DFT results

Q: What does revPBE give for the Mo_{Ru} defect in LiBa₃Ru₂O₉ (space group No. 194) (1 of 4 replaced) (remark: not the ground state)?
A: The total magnetization of the cell is 5.825 Bohr magnetons and the largest on-site spin moment is 1.581 Bohr magnetons.

Experimentally, LiMnO2 (Pmmn) has an ordered moment of 3.69 μB (for Mn, 11 K, neutron powder diffraction).
Task: estimate the mBJ result for LiMnO₂ (space group No. 13).
Answer: largest on-site spin moment 3.563 Bohr magnetons

In the lab, HfN (Fm-3m) shows a Debye temperature of 291 K (NaCl type, 298 K, diffraction, X-ray Debye-Waller factors).
Q: What does PET-OMat-S (machine-learned potential) give for rock-salt HfN (space group No. 225)?
A: The vL (polycrystal) is 5.628 km s⁻¹, the transverse wave speed cT in a polycrystalline solid is 3.138 km s⁻¹ and the Debye temperature from elastic constants is 458.8 K.

Q: What does DFT (LDA) give for MgCdI₄ (space group No. 12)?
A: The calculated band gap Eg is 2.16 eV.

Task: estimate the DFT-PBE result for the Vac_{V}⁰ defect in VGe₃ (space group No. 223) (V-rich limit, 32-atom supercell).
Answer: formation enthalpy 0.77 eV

Task: estimate the DFT (LDA) result for a (0001)-cut slab of Ag (~14 Å thick, outermost Ag replaced by Rh).
Answer: DOS within ~0.2 eV of EF 1.169 states/eV per atom and spin polarisation of the electronic states near the Fermi level -36.92 %

Task: estimate the MS2 result for the V_{Se}⁰ defect in Rb₂Li₂SeS (space group No. 11) (supercell of 24 atoms).
Answer: calculated widest DOS gap near the Fermi level EF 2.074 eV and calculated ε(lowest unoccupied) − ε(highest occupied) 1.230 eV

Q: What does PET-OMat-S (machine-learned potential) give for the (001) surface of MgCuAl2 (space group Cmcm) (10.6 Å film)?
A: The surface energy per unit area is 1.36 J/m^2.

Q: What does DFT-PBEsol give for Na₂Au (space group No. 140)?
A: The DOS within ~0.4 eV of EF is 0.300 states/eV per atom.

Task: estimate the DFT (LDA) result for rutile-type VF₂.
Answer: total magnetic moment per atom 1.00 μB/atom

Experiment gives In0.5Ga0.5N (alloy, wurtzite, P63mc) a band gap of 1.75 eV (film, 295 K, optical absorption).
Task: estimate the PBE0 result for InGaN2 (space group I-42d).
Answer: calculated widest DOS gap near the Fermi level EF 2.175 eV and calculated ε(lowest unoccupied) − ε(highest occupied) 2.175 eV

Q: What does DFT-PBEsol give for PtPdSi₂(100) surface (space group No. 31) (3.5 Å slab)?
A: The DOS within ~0.2 eV of EF is 0.648 states/eV per atom.

Q: What does DFT-PBE give for hexagonal WN(112̄0) surface (space group No. 187) (4.3 Å slab) (remark: doubtful: it includes the strain energy of another functional's geometry)?
A: The surface energy per unit area is 2.25 J/m^2.

Task: estimate the DFT-r2SCAN result for the As_{Te} defect (next to 1 Cd and 3 Zn) in Cd₃ZnSeTe₃ (space group No. 160) (1 of 12 replaced).
Answer: lattice parameter a 4.435 angstrom, c 44.21 angstrom, average distance from the dopant site to its 4 nearest neighbors 2.489 angstrom and relative change in mean atomic volume -1.706 %

Task: estimate the DFT (LDA) result for RhCo(001) surface (space group No. 12) (15.8 Å slab) (remark: doubtful: it includes the strain energy of another functional's geometry).
Answer: surface energy per unit area 3.10 J/m^2

Task: estimate the DFT (LDA) result for the V_{Ru}⁰ defect in B2 TiRu (space group No. 221) (supercell of 32 atoms).
Answer: DOS within ~0.4 eV of EF 0.394 states/eV per atom